Calculated properties

DFT-PBEsol predicts that Ba$_2$BiSbO$_6$ [R$\bar{3}$, no. 148] (ε$_{biax}$ = -0.8% in the (10$\bar{1}$0) plane) has an E(ε) − E(0) of 0.756 meV/atom and an average in-plane stress (σ$_{xx}$ + σ$_{yy}$)/2 (tensile > 0) of -1.291 GPa.
PET-MAD-S 1.6+D3(BJ) (machine-learned potential) predicts that InGa$_3$O$_6$ [R3, no. 146] (-2.25% strain along [0001], no Poisson relaxation) has an E(ε) − E(0) of 5.209 meV/atom and a σ (uniaxial, tension positive) of -7.352 GPa.
PET-OMat-S (machine-learned potential) predicts that GeBiSbSe$_4$ [R3m, no. 160] (ε$_{biax}$ = +1.5% in the (0001) plane) (remark: doubtful: it relaxed to a cell whose proportions differ from the given one's by over 8%) has an E(ε) − E(0) of 1.528 meV/atom and an average in-plane stress (σ$_{xx}$ + σ$_{yy}$)/2 (tensile > 0) of 0.632 GPa.
PET-OMAD-S (machine-learned potential) gives AgNiAsBr [R3m, no. 160] (P = 4.5 GPa) a cell volume per atom of 17.8 Å³ per atom.
DFT-PBE gives TaVC2 [P-6m2] (+2% uniaxial strain along [0001]) an average transverse strain of -0.562 %.
DFT-r2SCAN predicts that Sn$_3$Si$_4$C$_3$Ge$_4$ [R3m, no. 160] has a D(E) averaged from about 0.4 eV below to about 0.4 eV above E$_F$ of 0.248 states/eV per atom.
MACE-MPA-0 (machine-learned potential) predicts that MgCdZn$_2$S$_4$ [P3m1, no. 156] (remark: without LO-TO splitting) has a top zone-centre optical mode of 346 1/cm.
DFT-r2SCAN gives rock salt TlBr [Fm$\bar{3}$m, no. 225] a bulk modulus K of 19 GPa. In the lab, TlBr (Pm-3m) shows a bulk modulus of 22.5 GPa (298 K, adiabatic).
DFT (LDA) gives WMoN$_2$ [P3m1, no. 156] a cell volume per atom of 11.4 Å³ per atom.
DFT-r2SCAN gives cubic ZnS a cell volume per atom of 19.6 Å³ per atom. When it is measured, the volume is 19.09 Å³/atom (diffraction).
DFT-PBE gives a 2D sheet of Bi$_2$Se$_2$Te (under an in-plane biaxial strain of -1.5%) an E(ε) − E(0) of 3.832 meV/atom and a mean in-plane 2D stress (positive = tensile) of -1.194 N/m.
rev-vdW-DF2 predicts that MoVS$_4$ [P$\bar{6}$m2, no. 187] has a cell length a of 3.164 Å, a length of lattice vector c of 12.08 Å, a ρ$_{calc}$ of 4.362 g/cm^3 and an average nearest-neighbor distance of 2.380 Å.
PBE+D3(BJ) predicts that Ga$_2$B$_2$N$_3$P [Pmm2, no. 25] (P = 4 GPa) has a distance from gallium to the furthest atom in its first coordination sphere of 1.966 Å and a dilatation ΔV/V of -4.907 %.
DFT-PBEsol gives K2TaNbO6 [R3m] (-2.25% biaxial strain in the (0001) plane, other dimensions held) (remark: doubtful: the cell may not be fully relaxed) a calculated minimum direct band gap of 1.916 eV.
MACE-MPA-0 (machine-learned potential) predicts that HfZr$_3$O$_8$ [C222, no. 21] has a bulk modulus K of 156 GPa.
DFT-PBEsol gives Rb$_5$Ag$_3$ [P3m1, no. 156] (remark: doubtful: it includes the strain energy of another functional's geometry) a formation energy of 0.19 eV atom⁻¹.